DFT results

DFT (PBEsol) gives Zr6CrSb2 [P-62m] (-1.5% uniaxial strain along [1-100]) a V/N of 21 Å³ per atom.
HISS predicts that tetragonal Sc2FeGa4Ge2 [I4/mmm] has a computed bandgap of 0.0 eV.
PET-OMat-S+D3(BJ) (machine-learned potential) predicts that tetragonal Sc5YN6 [P4/mmm] (remark: without LO-TO splitting) has a top zone-centre optical mode of 637 cm^-1.
HSE06+D3 predicts that trigonal MgSc2SnO6 [P-3m1] has a strong-absorption edge at α = 10 × 10⁴ cm⁻¹ of 5.093 eV, a reflectance at 589 nm of 10.04 %, a refractive index n (λ = 589 nm) of 1.927, an imaginary refractive index (589 nm) of 0.013, a refractive index n (λ = 193 nm) of 2.186 and an imaginary refractive index (193 nm) of 0.383.
hybrid DFT (HSE06) gives Ba6MgHg [I4/mmm] a V/N of 54 Å³ per atom.
DFT (PBEsol) gives CaFeSb2 [P4/nmm] a net spin moment of 0.0 μB per atom.
DFT (r2SCAN) gives trigonal Ba3ScCa2O9 [P-3m1] a DOS near E_F (about ±0.4 eV) of 1.288 states/eV per atom.
PET-OMat-S (machine-learned potential) predicts that Ru2Rh2Cu2AlGa [P4mm] has a formation energy per atom of -0.2 eV per atom.
DFT (PBEsol) predicts that tetragonal MnFe8Pt3Pd4 [P4mm] has a density ρ of 11.93 g/cm³, an average distance from each atom to its closest neighbor of 2.630 Å, a cell length a of 2.675 Å, a unit-cell edge length c of 29.43 Å and an average first-shell bond length around the Pt site of 2.685 Å.
DFT (LDA) predicts that monoclinic ordered CdPbSb1.5P0.5 [C2] has a DOS near E_F (about ±0.2 eV) of 0.097 states/eV per atom.
r2SCAN+SOC predicts that Al3Mo2Cu [P4/mmm] has a V/N of 15 Å³ per atom.
DFT (LDA) predicts that Sr2CaRuO6 [I4/m] (-0.8% biaxial strain in the (001) plane) has a DOS near E_F (about ±0.2 eV) of 0.485 states/eV per atom, a spin polarization ratio near the Fermi energy of 50.78 %, a largest single-site spin moment (m_max) of 0.868 μB, an E_strained − E_unstrained of 1.076 meV per atom and a half-trace of the in-plane stress tensor (compression negative) of -1.859 GPa.
r2SCAN+D3(BJ) gives CF4 phase II a V/N of 13 Å³ per atom. In experiments on CF4 (C2/c), the volume is 13.28 Å³/atom (diffraction).
rev-vdW-DF2 gives rhombohedral Cu2TiCl6 [R3] (remark: doubtful) an effective mass of electrons of 3.46 m0.
LDA (VWN) gives ScVIr6 [P4/mmm] a computed bandgap of 0.0 eV.
N12-SX predicts that InTe [Fm-3m] has a computed bandgap of 0.0 eV. When InTe (I4/mcm) is measured, the band gap is 0.22 eV (polycrystal, optical absorption).
DFT (r2SCAN) gives orthorhombic PdAg5 [Cmmm] a cell length a of 4.104 Å, a unit-cell edge length b of 12.13 Å, a unit-cell edge length c of 4.064 Å, a density ρ of 10.60 g/cm³ and an average distance from each atom to its closest neighbor of 2.852 Å.
hybrid DFT (HSE06) gives VCrPt6 [P4/mmm] (-0.75% biaxial strain in the (001) plane) a computed bandgap of 0.0 eV.
MACE-MPA-0 (machine-learned potential) gives hexagonal Al2CuAgO4 [P-6m2] a min. optical phonon freq. at Γ (imag. as negative) of 70.30 cm^-1.
DFT (r2SCAN) predicts that monoclinic Au7Al3 [C2/m] has a V/N of 17 Å³ per atom.
HSE06+D3 gives PF3 [Ama2] (+0.75% biaxial strain in the (100) plane) an effective mass of electrons of 1.77 m0.
rVV10 gives triclinic C20H10N4O2 [P-1] (external pressure of 1 GPa) a hole effective mass m_h* harmonically averaged over directions of 2.724 m0.
HSE06+D3(BJ) predicts that monoclinic HfSn2PtS8 [P2/m] (same cell size and shape as HfSn2PtSe8) has a computed bandgap of 1.5 eV.
DFT (PBEsol) gives rhombohedral NaBe4Bi3 [R-3m] a computed bandgap of 0.0 eV.
DFT (LDA) predicts that cubic PtCo3Al4 [Im-3m] has a net spin moment of 0.1 μB per atom.
hybrid DFT (HSE06) gives Pt2Pb3 [P-3m1] (remark: without LO-TO splitting) a top zone-centre optical mode of 119 cm^-1.
rigid-ion Morse (force field) predicts that cubic BaTiO3 (external pressure of 16 GPa) has a V/N of 12 Å³ per atom. In experiments on BaTiO3 (Pm-3m) at ambient pressure, the volume is 12.86 Å³/atom (diffraction).
DFT (PBEsol) gives cubic CrAl [Fd-3m] a polycrystalline transverse sound velocity of 3.455 km s⁻¹ and a Debye characteristic temperature from elastic data of 493.6 K.
hybrid DFT (HSE06) gives ZrP12 [Fm-3m] a formation energy per atom of 0.9 eV per atom.
DFT (PBEsol) predicts that orthorhombic Be3ZnTe3S [Ima2] has a formation energy per atom of -0.4 eV per atom.
Tersoff (force field) gives hexagonal ordered Si0.5Ge0.5 [P-6m2] (under biaxial strain of +0.75% in the (10-10) plane) a min. optical phonon freq. at Γ (imag. as negative) of 84.76 cm^-1.
r2SCAN+D3(BJ) predicts that Mo2NbVSe8 [Pmm2] has a cell length a of 3.345 Å, a unit-cell edge length b of 12.79 Å, a unit-cell edge length c of 5.824 Å, a density ρ of 6.449 g/cm³ and an average distance from each atom to its closest neighbor of 2.521 Å.